{"formula": "orthorhombic HfSi (hafnium monosilicide)", "sg": "Cmmm, No. 65", "xc": "RPBE", "DOS near EF (about ±0.2 eV) [states/eV per atom]": 0.479}
{"formula": "Sr2HfSnO6", "sg": "C2/m", "case": "at 1.5 GPa", "xc": "DFT (PBE)", "electron band mass [m₀]": 0.39}
{"formula": "hexagonal ordered Hf0.25Zr0.75N", "sg": "P-6m2, No. 187", "case": "-2.25% biaxial strain in the (0001) plane", "xc": "DFT (PBEsol)", "a [angstrom]": 3.083, "lattice constant c [angstrom]": 10.99, "density [g/cc]": 9.332, "mean nearest-neighbour (NN) spacing [angstrom]": 2.242, "shortest Hf nearest-neighbour distance [angstrom]": 2.229, "maximum first-shell Hf–neighbour separation r_max [angstrom]": 2.229}
{"formula": "orthorhombic Zr2WVO8", "sg": "Cmmm, No. 65", "case": "-1.5% biaxial strain in the (001) plane", "xc": "r2SCAN meta-GGA", "maximum first-shell V–neighbour separation r_max [angstrom]": 2.152, "lattice strain Δd/d0 of the (001) planes [%]": 1.121}
{"formula": "VNbAs2Cl2", "sg": "P2/m", "case": "+1% biaxial strain in the (010) plane", "xc": "DFT (PBEsol)", "magnetization M [Bohr magnetons per atom]": 0.00}
{"formula": "monoclinic As2Sb2Se3Te3", "sg": "C2/m, No. 12", "xc": "DFT-LDA", "theoretical E_gap [eV]": 0.00}
{"formula": "trigonal Ta3Nb3V2N8", "sg": "P3m1, No. 156", "xc": "r2SCAN meta-GGA", "average volume per atom [Å³ per atom]": 10.3}
{"formula": "tetragonal FePt2", "sg": "I4/mmm, No. 139", "xc": "DFT (PBEsol)", "magnetization M [Bohr magnetons per atom]": 1.20}
{"formula": "cubic perovskite lead(II) titanate", "case": "started as Pm-3m", "xc": "MACE-MPA-0 (machine-learned potential)", "structural energy difference relative to the P4mm form [meV/atom]": 47.41}
{"formula": "tetragonal W4TaN5", "sg": "I4/m, No. 87", "case": "at 3 GPa", "xc": "r2SCAN meta-GGA", "DOS near EF (about ±0.2 eV) [states/eV per atom]": 0.360}
{"formula": "Li4GeCO6", "sg": "C2", "case": "at 4 GPa", "xc": "mBJ", "hole effective mass (harmonic mean over directions) [m₀]": 2.268}
{"formula": "cubic aluminium antimonide", "case": "-1.5% uniaxial strain along [001]", "experiment": "unstrained AlSb (F-43m): electronic permittivity = 10.2 (optical dielectric constant)", "xc": "r2SCAN meta-GGA", "direction-averaged optical dielectric constant": 10.12}
{"formula": "wurtzite Si0.5Ge0.5", "xc": "DFT (PBEsol)", "average volume per atom [Å³ per atom]": 21.4}
{"formula": "Sr6SnGeO2", "sg": "Pmma", "case": "Pmma order with 67% unlike pairs", "xc": "optB88-vdW", "theoretical E_gap [eV]": 0.00}
{"formula": "orthorhombic InAlPAs", "sg": "Pmm2, No. 25", "xc": "GW (G0W0 from LDA)", "theoretical E_gap [eV]": 1.22}
{"formula": "hexagonal ScAuSi", "sg": "P-6m2, No. 187", "case": "-1.5% biaxial strain in the (0001) plane, other dimensions held", "xc": "DFT (PBEsol)", "strain energy [meV/atom]": 9.598, "mean biaxial stress (tension positive) [GPa]": -6.076}
{"formula": "orthorhombic La2YAl3O9", "sg": "Cmmm, No. 65", "xc": "DFT (PBE)", "a [angstrom]": 5.347, "b [angstrom]": 16.03, "lattice constant c [angstrom]": 3.778, "density [g/cc]": 6.069, "mean nearest-neighbour (NN) spacing [angstrom]": 2.037}
{"formula": "trigonal CaMg2Sb2", "sg": "P-3m1, No. 164", "case": "+0.75% biaxial strain in the (0001) plane", "experiment": "unstrained CaMg2Sb2 (Al2CaSi2 type, P-3m1): density = 3.95 g/cm³ (direct density measurement); unstrained CaMg2Sb2 (P-3m1): a = 4.66, c = 7.58 Å (diffraction)", "xc": "DFT (PBEsol)", "a [angstrom]": 4.677, "lattice constant c [angstrom]": 7.426, "density [g/cc]": 3.921, "mean nearest-neighbour (NN) spacing [angstrom]": 2.934, "shortest Mg nearest-neighbour distance [angstrom]": 2.857, "maximum first-shell Mg–neighbour separation r_max [angstrom]": 2.909}
{"formula": "monoclinic Ta2NbCrV2C4", "sg": "Pm, No. 6", "case": "on the lattice of Ta2HfNbV2C4", "xc": "DFT (PBE)", "DOS near EF (about ±0.2 eV) [states/eV per atom]": 0.598, "spin polarization around the Fermi energy [%]": 27.19, "largest atomic spin magnetic moment [μ_B]": 1.251}
{"formula": "cubic HfSi5N8", "sg": "F-43m, No. 216", "xc": "DFT (PBEsol)", "average volume per atom [Å³ per atom]": 9.1}
{"formula": "rhombohedral ordered CoGe0.25Si0.75", "sg": "R3, No. 146", "case": "+0.5% uniaxial strain along [0001]", "xc": "DFT (PBEsol)", "a [angstrom]": 6.262, "lattice constant c [angstrom]": 7.771, "density [g/cc]": 7.412, "mean nearest-neighbour (NN) spacing [angstrom]": 2.320, "shortest Ge nearest-neighbour distance [angstrom]": 2.362, "maximum first-shell Ge–neighbour separation r_max [angstrom]": 2.762}
{"formula": "rhombohedral Ca3BN2Br3", "sg": "R32, No. 155", "case": "+3% biaxial strain in the (0001) plane, other dimensions held", "xc": "r2SCAN meta-GGA", "electron band mass [m₀]": 0.40}
{"formula": "trigonal ordered MoS1.5Se0.5", "sg": "P3m1, No. 156", "case": "+2.4% uniaxial strain along [1-100]", "xc": "DFT-LDA", "hole effective mass (harmonic mean over directions) [m₀]": 0.688, "strain energy [meV/atom]": 6.621, "uniaxial normal stress (compression negative) [GPa]": 4.951}
{"formula": "hexagonal Cu7Al2Ga2", "sg": "P-6m2, No. 187", "case": "+1% uniaxial strain along [1-100]", "xc": "DFT (PBE)", "a [angstrom]": 4.183, "lattice constant c [angstrom]": 10.08, "density [g/cc]": 6.991, "mean nearest-neighbour (NN) spacing [angstrom]": 2.446, "shortest Ga nearest-neighbour distance [angstrom]": 2.415, "maximum first-shell Ga–neighbour separation r_max [angstrom]": 2.873}